Computed values

TiSn2S2Se4 [P3m1], external pressure of 3 GPa by LDA => atomic volume 21 A^3/atom
MgYAg2 [P63/mmc] by SOGGA11 => atomic volume 23 A^3/atom
CoAg2CuSn4 [P3m1] by PBEsol => atomic volume 20 A^3/atom
InGa2Sc3N6 [Amm2], (001) plane strained biaxially by -1% by PBEsol => atomic volume 13 A^3/atom
Bi2SiN2O2 [P-3m1] by MACE-MPA-0 (machine-learned potential) => atomic volume 17 A^3/atom
CsPH [P1] by r2SCAN => atomic volume 33 A^3/atom
CoIn2 [Fddd], [001] axis strained uniaxially by -1.5% by r2SCAN => atomic volume 18 A^3/atom [observed: unstrained CoIn2 (Fddd): volume = 18.46 Å³/atom (diffraction)]
VMoB [Cmcm] by PET-OMat-S (machine-learned potential) => atomic volume 11 A^3/atom
Cs2SnF6 [Fm-3m] by SevenNet-l3i5 (machine-learned potential) => atomic volume 23 A^3/atom
SnC [R-3m] by r2SCAN => atomic volume 17 A^3/atom
InSiP [R3m] by PBEsol => atomic volume 23 A^3/atom
Ru3Ir4Co [Amm2] by SevenNet-l3i5 (machine-learned potential) => atomic volume 14 A^3/atom
BaYO6I [P312] by r2SCAN => atomic volume 17 A^3/atom
hanawaltite (Hg7O3Cl2), (001) plane strained biaxially by +2% by HSE06 => atomic volume 24 A^3/atom [observed: unstrained Hg7O3Cl2 (Pbcm): volume = 22.02 Å³/atom (diffraction)]
K2AgAuS2 [P-6m2], P-6m2 ordered phase, 0% dissimilar pairs by PET-OMat-S (machine-learned potential) => atomic volume 26 A^3/atom
SrCuZnAs2 [F222], ordered F222 structure by PBEsol => atomic volume 20 A^3/atom